Calculated properties

- BeZnGe2N4 in Ama2, No. 40: PET-OMAD-S (machine-learned potential) average volume per atom 10.3 Å³ per atom
- C2CuN2Se2 in C2/m, No. 12: rVV10 average volume per atom 18.2 Å³ per atom
- MgZnO2 in Cm, No. 8, biaxial ε∥ = +0.8%, (001) plane: DFT (PBEsol) CBM effective mass 0.26 m0
- W2RhAl3 in R-3m, No. 166: SevenNet-0 (machine-learned potential) average volume per atom 14.6 Å³ per atom
- WCoNiCu in Pmmm, No. 47: DFT (PBEsol) density 12.84 g/cm^3, mean distance to the closest neighbouring atom 2.466 angstrom, unit-cell parameter a 3.446 angstrom, length of lattice vector b 3.530 angstrom, unit cell dimension c 3.881 angstrom, mean W-site bond distance (CN = 12) 2.562 angstrom
- C6H8N2O2 in P21/c, at 1 GPa: r2SCAN+D3(BJ) average volume per atom 8.0 Å³ per atom [measured: C6H8N2O2 (P21/c) at ambient pressure: volume 9.13 Å³/atom (100 K, diffraction)]
- C3H3IO2 in Cmce, No. 64: r2SCAN+rVV10 (remark: doubtful) harmonic mean of the directional hole effective masses 3.098 m0
- TiPd2O6 in P-31m: DFT (PBEsol) CBM effective mass 0.65 m0
- V5Ge3 in P6_3/mcm, No. 193, -2% [1-100] uniaxial strain: PBEsol+DMFT largest persistent d-electron local moment in the paramagnet 0.594 Bohr magnetons, maximum instantaneous local moment of a d shell 2.022 Bohr magnetons, mass enhancement m*/m 1.537
- HfTiAg3 in P4mm, No. 99: DFT (PBEsol) density of states N(E) averaged over approximately EF ± 0.2 eV 0.499 states/eV per atom, degree of spin polarisation around EF 4.45 %, largest atomic spin magnetic moment 0.452 Bohr magnetons
- ZrW2NbC4 in C2/m, No. 12, biaxial ε∥ = +0.8%, (001) plane: r2SCAN meta-GGA density of states N(E) averaged over approximately EF ± 0.2 eV 0.257 states/eV per atom, E_strained − E_unstrained 3.058 meV/atom, average in-plane stress (σxx + σyy)/2 (tensile > 0) 5.443 GPa
- PtAu5 in P-62m, No. 189, -3% [1-100] uniaxial strain: r2SCAN meta-GGA unit-cell parameter a 4.872 angstrom, unit cell dimension c 4.873 angstrom, density 19.15 g/cm^3, mean distance to the closest neighbouring atom 2.772 angstrom, minimum first-shell distance around Au 2.746 angstrom, d_max from Au to its first coordination shell 2.952 angstrom
- Lu2NiAl4Si2 in I4/mmm, No. 139: DFT (PBEsol) density of states N(E) averaged over approximately EF ± 0.2 eV 0.318 states/eV per atom
- NiPdSn8 in C222: PET-OMat-S (machine-learned potential) B0 49 GPa
- Y6Co4AgAu in I4/mmm, No. 139: DFT (PBEsol) average volume per atom 19.4 Å³ per atom
- In2PAs in P-4m2, No. 115: GFN1-xTB (tight binding) average volume per atom 27.3 Å³ per atom